Calculated properties

| Crystal | Symmetry | System | Functional | Remark | Mean atomic volume [Å³/atom] | lab value |
|---|---|---|---|---|---|---|
| orthorhombic SBr | Aea2, No. 41 | - | LDA | doubtful: it relaxed to a cell whose proportions differ from the given one's by over 8% | 24.4 | volume = 30.02 Å³/atom (diffraction) |
| Ni | - | - | PBE | - | 10.9 | volume = 10.94 Å³/atom (293 K, diffraction) |
| orthorhombic Ti₂NbMoAl₁₂ | Pmmm, No. 47 | (100)-plane biaxial strain: -1% | PBEsol | - | 15.2 | - |
| hexagonal TiReGe | P6̄2m, No. 189 | under uniaxial strain of -1% in the [112̄0] direction | r2SCAN | - | 15.0 | - |
| NbFeCoSi | F-43m | - | CHGNet 0.3.0 (machine-learned potential) | - | 12.6 | - |
| rhombohedral Ga₃AlO₆ | R3, No. 146 | under uniaxial strain of -2.4% in the [11̄00] direction | MACE-MPA-0+D3(BJ) (machine-learned potential) | - | 9.4 | - |
| orthorhombic Sn₅GeSi₄ | Imm2, No. 44 | (001)-plane biaxial strain: -1% | PET-OMat-S (machine-learned potential) | - | 27.9 | - |
| cubic Li₃Cd | Fm3̄m, No. 225 | under uniaxial strain of +1.5% in the [111] direction | PET-OMAD-S (machine-learned potential) | - | 17.9 | - |
| tetragonal Fe₂CoNi | P4mm, No. 99 | - | MEAM (force field) | - | 11.6 | - |
| AlSb | - | - | PBE | - | 30.1 | volume = 28.86 Å³/atom (diffraction) |
| Mn3FeSi4 | R3 | - | MACE-MPA-0 (machine-learned potential) | - | 11.6 | - |
| rhombohedral CdGeSeTe | R3m, No. 160 | - | MACE-MPA-0 (machine-learned potential) | - | 26.7 | - |